DFT results

AgCu7 (C2/m, no. 12)
functional: r2SCAN meta-GGA
remark: metallic, and in good metals electrons carry most of the heat
bulk over shear modulus: 3.27
longitudinal sound speed: 4.77 km/s
transverse sound speed: 2.22 km/s
mean sound speed: 2.51 km/s
Debye temperature: 324 K
minimum lattice thermal conductivity: 0.97 W/(m K)

Sc5Pt4Cu (P4/mmm)
functional: r2SCAN meta-GGA
remark: metallic, and in good metals electrons carry most of the heat
bulk over shear modulus: 2.98
longitudinal sound speed: 4.43 km/s
transverse sound speed: 2.13 km/s
mean sound speed: 2.40 km/s
Debye temperature: 275 K
minimum lattice thermal conductivity: 0.72 W/(m K)

dhcp aluminum
functional: r2SCAN meta-GGA
remark: metallic, and in good metals electrons carry most of the heat
bulk over shear modulus: 2.15
longitudinal sound speed: 7.27 km/s
transverse sound speed: 3.90 km/s
mean sound speed: 4.35 km/s
Debye temperature: 515 K
minimum lattice thermal conductivity: 1.3 W/(m K)
experiment: Al (Fm-3m): mean speed of sound = 3.42 km/s (Debye average of CRC Handbook measured speeds); Al (phase not stated): longitudinal speed of sound = 6.42 km/s (bulk (plate) velocity), transverse speed of sound = 3.04 km/s (298 K, orientation average), Debye temperature = 418 K (1 to 20 K, calorimetric)

Bi2Ba2O7 (Imma, no. 74)
functional: r2SCAN meta-GGA
bulk over shear modulus: 1.97
longitudinal sound speed: 5.03 km/s
transverse sound speed: 2.77 km/s
mean sound speed: 3.09 km/s
Debye temperature: 362 K
minimum lattice thermal conductivity: 0.91 W/(m K)

Ni3Fe (Pmmm, no. 47)
functional: r2SCAN meta-GGA
remark: metallic, and in good metals electrons carry most of the heat
bulk over shear modulus: 2.17
longitudinal sound speed: 6.16 km/s
transverse sound speed: 3.29 km/s
mean sound speed: 3.67 km/s
Debye temperature: 494 K
minimum lattice thermal conductivity: 1.4 W/(m K)
experiment: Ni3Fe (phase not stated): Debye temperature = 400 K (calorimetric, approximate value, specific heat)

AlSc4N3 (P63/mmc, no. 194)
functional: r2SCAN meta-GGA
remark: metallic, and in good metals electrons carry most of the heat
bulk over shear modulus: 1.32
longitudinal sound speed: 8.87 km/s
transverse sound speed: 5.45 km/s
mean sound speed: 6.01 km/s
Debye temperature: 747 K
minimum lattice thermal conductivity: 1.9 W/(m K)

Mg6YSr (Amm2, no. 38)
functional: r2SCAN meta-GGA
remark: metallic, and in good metals electrons carry most of the heat
bulk over shear modulus: 2.89
longitudinal sound speed: 4.51 km/s
transverse sound speed: 2.19 km/s
mean sound speed: 2.46 km/s
Debye temperature: 244 K
minimum lattice thermal conductivity: 0.55 W/(m K)

V4SiTe4S4 (F-43m, no. 216)
functional: r2SCAN meta-GGA
bulk over shear modulus: 1.35
longitudinal sound speed: 4.18 km/s
transverse sound speed: 2.55 km/s
mean sound speed: 2.82 km/s
Debye temperature: 293 K
minimum lattice thermal conductivity: 0.63 W/(m K)

AgLa3 (Imm2, no. 44)
functional: r2SCAN meta-GGA
remark: metallic, and in good metals electrons carry most of the heat
bulk over shear modulus: 2.60
longitudinal sound speed: 2.77 km/s
transverse sound speed: 1.40 km/s
mean sound speed: 1.57 km/s
Debye temperature: 147 K
minimum lattice thermal conductivity: 0.31 W/(m K)

AuSc3O (I4/mcm, no. 140)
functional: r2SCAN meta-GGA
remark: metallic, and in good metals electrons carry most of the heat
bulk over shear modulus: 1.68
longitudinal sound speed: 5.58 km/s
transverse sound speed: 3.22 km/s
mean sound speed: 3.57 km/s
Debye temperature: 417 K
minimum lattice thermal conductivity: 1.0 W/(m K)

TiInF4 (C2/c, no. 15)
functional: r²SCAN+U
bulk over shear modulus: 1.58
longitudinal sound speed: 3.69 km/s
transverse sound speed: 2.16 km/s
mean sound speed: 2.40 km/s
Debye temperature: 288 K
minimum lattice thermal conductivity: 0.73 W/(m K)

MgCaSrSbAs (Cmc21, no. 36)
functional: r²SCAN+rVV10
bulk over shear modulus: 1.58
longitudinal sound speed: 4.42 km/s
transverse sound speed: 2.59 km/s
mean sound speed: 2.87 km/s
Debye temperature: 278 K
minimum lattice thermal conductivity: 0.56 W/(m K)

BiAu2Dy5 (I4/mcm, no. 140)
functional: r2SCAN meta-GGA
remark: metallic, and in good metals electrons carry most of the heat
bulk over shear modulus: 2.54
longitudinal sound speed: 3.05 km/s
transverse sound speed: 1.55 km/s
mean sound speed: 1.74 km/s
Debye temperature: 173 K
minimum lattice thermal conductivity: 0.38 W/(m K)

SnIn2Cu2 (C2/c, no. 15)
functional: r2SCAN meta-GGA
remark: metallic, and in good metals electrons carry most of the heat
bulk over shear modulus: 2.49
longitudinal sound speed: 3.71 km/s
transverse sound speed: 1.90 km/s
mean sound speed: 2.12 km/s
Debye temperature: 232 K
minimum lattice thermal conductivity: 0.56 W/(m K)

IrRh2Mg (Cmmm, no. 65)
functional: r2SCAN meta-GGA
remark: metallic, and in good metals electrons carry most of the heat
bulk over shear modulus: 2.01
longitudinal sound speed: 5.54 km/s
transverse sound speed: 3.03 km/s
mean sound speed: 3.38 km/s
Debye temperature: 416 K
minimum lattice thermal conductivity: 1.1 W/(m K)

RhLa5Ge2 (Pbam, no. 55)
functional: r2SCAN meta-GGA
remark: metallic, and in good metals electrons carry most of the heat
bulk over shear modulus: 2.45
longitudinal sound speed: 3.49 km/s
transverse sound speed: 1.80 km/s
mean sound speed: 2.01 km/s
Debye temperature: 194 K
minimum lattice thermal conductivity: 0.42 W/(m K)